Simulation summary

| formula | space group | functional | V/N [Å^3/atom] | experimental value |
|---|---|---|---|---|
| 4H diamond (C) | P63/mmc | CHGNet 0.3.0 (machine-learned potential) | 5.7 | C (Fd-3m): volume 5.67 Å³/atom (diffraction) |